DFT results

We ran PBEsol on NbS2Cl2 in C2/m and found that its cell volume per atom is 22.9 Å^3/atom. In the lab, it shows a volume of 21.75 Å³/atom (diffraction).

We ran vdW-DF2 on monoclinic LiCrGe2O6 in #14 and found that its cell volume per atom is 11.7 Å^3/atom. Experimentally, it has a volume of 10.79 Å³/atom (295 K, diffraction).

We ran rVV10 on caesium silver bismuth chloride double perovskite and found that its polycrystalline shear modulus G is 10.4 GPa, its polycrystalline elastic modulus E is 28.0 GPa, its isotropic transverse contraction ratio is 0.347, its C11 is 52.3 GPa, its C12 is 19.6 GPa and its C13 is 19.6 GPa. In the lab, it shows a C11 of 42.8 GPa (single crystal, 293 K, Brillouin light scattering) and a C12 of 21.2 GPa (single crystal, 293 K, Brillouin light scattering).

When B20 cobalt monosilicide in #198 is calculated with HSE06+D3, the formation energy per atom is -0.51 eV per atom. In experiments on CoSi (P213), the formation enthalpy is -100.5 kJ/mol (cubic).

When monoclinic gallium(II) telluride in #12 is calculated with PET-MAD (a learned potential that was trained on r2SCAN), at its own relaxed structure and not DFT's, the formation energy per atom is -0.46 eV per atom. In the lab, GaTe (C2/m) shows a formation enthalpy of -78.8 kJ/mol, or -0.40835 eV/atom (298 K, calorimetry).

We ran HSE06+D3 on triclinic K2Mn(SO4)2·2H2O in #2 (remark: D3 may have made this false) and found that its cell length a is 6.490 Å, its lattice constant b is 7.289 Å, its c lattice constant is 10.640 Å, its α is 72.69 deg, its angle β between lattice vectors a and c is 74.25 deg and its unit-cell parameter γ is 69.59 deg.

We ran r2SCANh on trigonal ferrous bromide (FeBr2) in #164 and found that its cell length a is 3.774 Å and its c lattice constant is 6.488 Å. Experimentally, it has a = 3.75, c = 6.18 Å (CdI2 type (C6)).

When half-Heusler titanium cobalt antimonide is calculated with LDA, the C33 is 304 GPa, the C44 is 75.7 GPa and the C66 is 75.7 GPa.

We ran revPBE on monoclinic Fe4Al13 and found that its spin moment of iron is 0.00 μ_B.

When half-Heusler HfPdSn in #216 is calculated with vdW-DF3-opt2, the calculated minimum direct energy gap is 1.24 eV.

We ran optB86b-vdW on orthorhombic potassium triniobate (KNb3O8) in #63 and found that its calculated minimum direct energy gap is 2.72 eV.

When orthorhombic Rb3Ti3O(PO4)3(P2O7) in #29 is calculated with optB88-vdW, the cell length a is 18.357 Å, the lattice constant b is 6.345 Å and the c lattice constant is 14.864 Å. Experimentally, it has a = 18.297, b = 6.304, c = 14.794 Å (orthorhombic, single crystal, 296.15 K, single-crystal XRD, on the paper's own axes).